Hf2 Hg1 (space group I4/mmm, tetragonal) / r2SCAN meta-GGA (remark: the lattice has imaginary phonons at 295 K in one or more functionals) / lattice parameter a: 3.340 Å / lattice constant c: 11.565 Å [expt.: a = 3.345, c = 11.496 Å]
SiMe4 adsorbed on hydroxylated α-Al2O3(0001), with 15.3 bridging OH per nm², coverage 0.73 per nm², intact / r2SCAN+rVV10 / smallest interatomic distance between non-bonded adsorbate H and surface H atoms: 2.00 Å
CH₃C(CH)NC on Ni(111) / r2SCAN+rVV10//rev-vdW-DF2 (remark: the same calculation in rev-vdW-DF2 missed its lab check) / E_f [CH₄(g)/NH₃(g)/H₂(g) reference]: 5.31 eV
gas-phase dissociative ionization e⁻ + WF5(OtBu) → WF5 + OtBu⁺ (rearranged) + 2 e⁻ / r2SCAN-D4//ωB97X-D3(BJ) (remark: not checked against measurements) / thermodynamic threshold (T = 0 K): 10.22 eV
Sn-doped t-ZrO₂ (P42/nmc, 3.12% Sn on cation sites), relaxed lattice parameters and positions (zero stress), one Zr₃₁SnO₆₄ SQS, no configurational averaging / DFT-LDA (remark: the same calculation in r2SCAN+rVV10 missed its lab check) / tr(ε^S)/3 (static, relative): 42.4 / minimum principal value of the static relative permittivity tensor at fixed strain: 22.6 / middle principal static relative permittivity at fixed strain: 51.9 / highest principal static relative permittivity at constant strain: 52.7
Al3 Ti1 (space group I4/mmm, tetragonal), interstitial oxygen atom, P_H₂O = P_H₂ = 1 bar, solid solution only, compounds not considered / r2SCAN+rVV10 on rescaled r2SCAN geometries (remark: not checked against measurements; beyond the dilute limit, so only a formal value) / log10 of the oxygen solubility (atoms per host atom) at 100 °C: -0.9 / log10 of the oxygen solubility (atoms per host atom) at 400 °C: -1.2 / log10 of the oxygen solubility (atoms per host atom) at 800 °C: -1.1
gas-phase reaction HfCl4 + H2S → HfCl3(SH) + HCl / CCSD(T)//PBE0-D3(BJ) (remark: not checked against measurements; the barrier from the reactants' complex may be much higher) / enthalpy of activation, ΔH‡, at T = 298 K for a single step, with separated reactants as the zero of enthalpy: 70.2 kJ/mol
initially bare GaAs(110), after adsorbing 13.3 Cl per nm², 1.35 nm² cell / HSE06//r2SCAN+rVV10 (remark: a rebuilt layer, which a real surface needn't reach; r2SCAN+rVV10 missed its lab check on level shifts) / valence band edge of the slab, referenced to the vacuum level: -7.46 eV / conduction band edge position of the slab vs. vacuum: -5.80 eV
beta-SiC, aluminum at the carbon position, charge state +1, 2 unpaired electrons, free-carrier scattering neglected, defect concentration 1 × 10²⁰ cm⁻³ / HSE06 (partly with r2SCAN force constants) + T-matrix and Boltzmann transport (remark: the same calculation in r2SCAN missed its lab check on dopants that give free carriers; the defect's scattering is probably a little low; leaves out scattering by the defect's spin or reorientation; may not be converged in the phonon mesh; rough, as its electronic state depends on the k-points) / phonon thermal conductivity degradation (T = 300 K): 64 % / 300 K thermal resistivity rise due to defects: 3.3 m K/kW
initially clean Si(111)-(2×2) adatom–rest-atom surface after adsorption of 3.9 H atoms per nm², reaction H(g) → H(surface), cell area 1.53 nm² / rev-vdW-DF2//r2SCAN+rVV10 (remark: r2SCAN+rVV10 missed its lab check on metals) / mean energy of reaction for building up this coverage from zero: -3.19 eV
bare Co(0001), pentakis(dimethylamido)tantalum adsorbed, 0.84 nm² cell, gas at 10 Pa / transition-state theory on rev-vdW-DF2//r2SCAN+rVV10 (remark: this method missed its lab check on desorption; crowded by its periodic images) / log10 of the fractional coverage of physisorbed or chemisorbed intact molecules in equilibrium with the gas at 250 °C, not counting reactions: -3.3
O3≡Si• dangling bond near the SiO₂/Si₀.₅Ge₀.₅(001) interface, with the Si₀.₅Ge₀.₅ pseudomorphically strained to Si, 3.6 Å into the amorphous SiO2 from interface 2, total charge +1, reaction: Si-H + H on an anion → bare Si + H2 / HISS (remark: one path at one site in one model; the same calculation in HSE06 missed its lab check) / ΔE‡ (forward): 0.87 eV / activation energy for the reverse reaction, Ea,r: 0.43 eV / reaction energy: 0.44 eV
amorphous indium gallium zinc oxide with an atomic ratio of In:Ga:Zn = 2:1:1, O atom (of a hydroxyl; neighbours In at 2.13 Å (which has 5 O), In at 2.13 Å (6 O), In at 2.53 Å (3 O); H at 1.005 Å; 1.0 Å from the defect) at interstitial H (charge -1; as a hydroxyl; nearest metals In at 2.6 Å, In at 2.6 Å, Ga at 2.6 Å, In at 3.0 Å and In at 3.1 Å) / r2SCAN ΔSCF (remark: a learned potential made the glass; it may ionize in a larger cell; metals trap two of the electrons, and in HSE06 such forms are almost never as stable as charge +1; includes a lasting rearrangement of the glass; without the cell's charged background, about 0.2 eV higher per unit of positive charge) / O 1s core-level shift (CLS) from the mean O binding energy in the pristine film: 1.18 eV
Ca₂HfO₄ in the Ruddlesden-Popper structure, (001) film at 0% biaxial strain, space group Pbca, the ideal Ruddlesden-Popper cell's axes a ≤ b, single domain at 0 K and fixed strain / r2SCAN+rVV10 with PBEsol's Born charges and ε∞ (remark: not checked against measurements) / average static dielectric constant: 17.7 / out-of-plane ε(0): 13.5 / static εr (E ∥ a): 19.8 / static permittivity in the b direction: 19.8 / static εr along c: 13.5
O at an interstitial site in amorphous In-Ga-Zn oxide (In:Ga:Zn = 4:2:3 at. ratio), at a site where it rests at charge 0 as a peroxide ion, with O bonded to Ga at 1.89 Å, Zn at 2.09 Å, and O bonded to Ga at 2.05 Å, Zn at 2.25 Å, In at 2.40 Å, Fermi level at the conduction band minimum, against ½O2 / HSE06 hybrid DFT (remark: a learned potential made the glass; not checked against measurements, and a related check on crystals missed; one site in one model) / energy of formation for charge state 0: 0.84 eV / energy of formation for charge state -2: -0.25 eV
hexagonal wurtzite Al₀.₇₅Sc₀.₂₅N with 8.33% anion-site As doping, relaxed lattice parameters and positions (zero stress), one Al₃₆Sc₁₂N₄₄As₄ SQS, no configurational averaging / HSE06 hybrid DFT (remark: not checked against measurements) / lattice parameter a: 3.301 Å / c: 5.051 Å
Si0.5Ge0.5(100)-(2×1), with one H on each dimer atom, after replacing 0.8 H per nm² by I, reaction H(surface) + HI(g) → I(surface) + H2(g), 1.23 nm² cell / rev-vdW-DF2//r2SCAN+rVV10 (remark: r2SCAN+rVV10 missed its lab check on metals; one random arrangement of the alloy) / mean energy of reaction for building up this coverage from zero: -1.03 eV
gas-phase dissociative electron attachment e⁻ + Nb(NtBu)(NEt2)3 → Nb(NEt2)3 + NtBu⁻ / PBE0-D3(BJ)//ωB97X-D3(BJ) (remark: not checked against measurements) / thermodynamic threshold (T = 0 K): 5.29 eV
β-Ga2O3 (space group C2/m), N on O's site next to interstitial H, charge 0, at a 3-fold site of O, Cs symmetry / PBEsol at r2SCAN's lattice / H···O distance from the defect H atom to the nearest acceptor it points toward: 1.647 Å / length of the defect's N-H bond: 1.048 Å
the reaction Ta(CH3)2Cl* → Ta(CH3)Cl* + CH3* on Si-terminated TaSi2(10-12) / rev-vdW-DF2 (remark: this method puts whole depositions too far uphill; the surface itself rearranges) / ΔrE for separately adsorbed species: -0.63 eV
[MoCl₃(H₂O)₃] dissolved in water, octahedral coordination, spin quartet / B3LYP-D4/C-PCM with no outer waters / distance from the most positive H to its bonded O atom: 0.973 Å / zero-point vibrational energy (ZPVE): 202.8 kJ/mol / coordination number of the Mo center: 6
RuCl₃ + Cl⁻ channel of DEA to gaseous RuCl₄ / CCSD(T)//ωB97X-D3(BJ) (remark: not checked against measurements; a ground state's spin is unsure) / thermodynamic threshold (T = 0 K): -1.13 eV
WCl₆ on a distorted clean cubic TaN(100) surface, molecular adsorption, coverage 0.65 nm⁻² / vdW-DF2 (remark: the same calculation in r2SCAN+rVV10 missed its lab check; the clean slab has a lower form in this method; the thin slab distorts; the surface is metastable, as it has a lower form; at best metastable, as a reacted form is lower in r2SCAN+rVV10) / ΔE_ads (negative means binding): -4.59 eV
gaseous CH3CH(CH3)NC(CH3)NC(CH3)CH3, 10 Pa in 100 Pa of N2 / unimolecular rate theory on CCSD(T)//PBE0-D3(BJ) (remark: the same calculation in ωB97M-V missed its lab check on main-group rates; faster routes may be missing) / log10 of the upper limit to the total single-step unimolecular decomposition rate in s⁻¹ at 100 °C: -24.4 / log10 of the upper limit to the total single-step unimolecular decomposition rate in s⁻¹ at 200 °C: -14.9 / log10 of the upper limit to the total single-step unimolecular decomposition rate in s⁻¹ at 300 °C: -8.6 / log10 of the upper limit to the total single-step unimolecular decomposition rate in s⁻¹ at 400 °C: -4.3 / conservative (lower-bound) decomposition temperature, total one-step unimolecular rate of 0.01 s⁻¹: 465 °C